First-principles data

HSE06 gives CdZn3S4 (P-43m) a computed minimum vertical gap between the valence and conduction bands of 2.94 eV and a computed band gap with SOC of 2.92 eV. In experiments on Cd0.25Zn0.75S (alloy, P63mc), the band gap is 3.2 eV (film, optical absorption).

r²SCAN predicts that F16Ge7 (Cc, No. 9) has a heat of formation of -2.28 eV/atom.

PBEsol predicts that a B interstitial defect in Al4C5Hf2 (R-3m, No. 166) has a single-atom boron binding energy in the host of 1.02 eV, a V(host + one B atom) − V(host) of 0.2 Å^3 and a change in total cell magnetisation on addition of one boron atom of 0.00 μB.

r²SCAN with the RPA's correction predicts that the neutral O vacancy in CaO4Pd3 (Pm-3n, No. 223) has an O vacancy formation energy with RPA correction of 3.40 eV.

r²SCAN predicts that orthorhombic epsilon-gallium(III) oxide has a modulus of rigidity of 77 GPa and an E of 205 GPa. In the lab, Ga2O3 (Pna21) shows a Young's modulus of 256.1 GPa (film, (001) face, nanoindentation). In the lab, Ga2O3 (β, C2/m) shows a shear modulus of 88 GPa (298 K, Voigt average of measured single-crystal stiffnesses).

r²SCAN gives the (11-20) facet of GeO14Ti3Y4 (R-3m, No. 166) a surface energy of 1.30 J/m^2.

r²SCAN+rVV10 predicts that BiLa3Se6 (Cmc2_1, No. 36) has a magnetic moment of 0.00 μB per atom.

r²SCAN+rVV10 gives Br2NbSe2 (P-1, No. 2) a layer exfoliation energy of 15.0 meV Å⁻².

r²SCAN predicts that Pd6S (P2_1/c, No. 14) has a volume of 15.2 Å³/atom.

TASK predicts that O4SnZr (Cmmm, No. 65) has a computed offset of the lowest direct gap above the band gap from the TASK meta-GGA of 0.00 eV.

r²SCAN+U, at the ground state's structure gives Sr3Ta2O8 (C2/c) an estimated depth of the Ce³⁺ 5d level below the conduction band edge of 0.60 eV.

r²SCAN predicts that Ba7O88SnTa32 (P312, No. 149) has a mass density of 8.01 g cm⁻³, a ΔE vs. competing phases of 13 meV/atom and an E_coh per atom of 7.23 eV/atom.

r²SCAN predicts that the (100) surface of Pr4Cu3Bi8 (P-42m) has a surface energy of 0.68 J/m^2.

r²SCAN gives the (100) facet of AsBeKO4 (I-4, No. 82) a surface energy of 0.63 J/m^2.

r²SCAN predicts that AlO6SbSr2 (Fm-3m, No. 225) has a single-particle level of the hole polaron measured from the VBM of 1.17 eV and a STH binding energy of 0.245 eV.

r²SCANh gives Mn3O6W (R-3, No. 148) a computed minimum vertical gap between the valence and conduction bands of 2.52 eV, a computed band gap with SOC of 2.44 eV, a mass density of 6.28 g cm⁻³ and a ΔE vs. competing phases of 15 meV/atom.

r²SCAN+rVV10 gives Pd3Ta4Te16 (C2/m, No. 12) a volume of 27.2 Å³/atom. As measured, it has a volume of 26.26 Å³/atom (diffraction).

HSE06 predicts that Rb2ZnGeTe4 (I-42m) has a computed E_g of 1.30 eV.

r²SCAN gives the (310) facet of Ge2Hf3 (P4/mbm, No. 127) a WF of 3.93 eV.

r²SCAN predicts that the neutral N vacancy in LiMn2N3 (Cmc2_1, No. 36) (N-rich) has a formation enthalpy of 1.20 eV.

r²SCAN gives the (10-11) facet of AlBe3Ta2 (P6_3/mmc, No. 194) a surface energy of 2.85 J/m^2.

r²SCAN gives AlGa3Mn3Ni9 (P4/mmm, No. 123) a modulus of rigidity of 72 GPa and an E of 189 GPa.

r²SCAN gives HoNiGe (Pnma) a volume of 17.3 Å³/atom.

r²SCAN predicts that the (001) surface of Nd5Te7 (C2/m) has a r2SCAN molecular adsorption energy of H2O of -1.10 eV.